Benchmark for NiS (R3m)

Formation energy: calculated: r²SCAN -0.342 eV/atom | expt.: -82 kJ/mol, or -0.425 eV/atom (formation enthalpy, millerite, 298.15 K); -84.9 kJ/mol, or -0.44 eV/atom (formation enthalpy, millerite, 298 K)
Density: calculated: r²SCAN 5.02 g/cm³ | expt.: 5.5 g/cm³ (millerite, specific gravity); 5.4 g/cm³ (millerite, average for natural mineral samples)
Cohesive energy: calculated: r²SCAN 4.15 eV/atom | expt.: 4.12 eV per atom (millerite)
Volume: calculated: r²SCAN 15.02 Å³/atom | expt.: 14.02 Å³/atom (diffraction)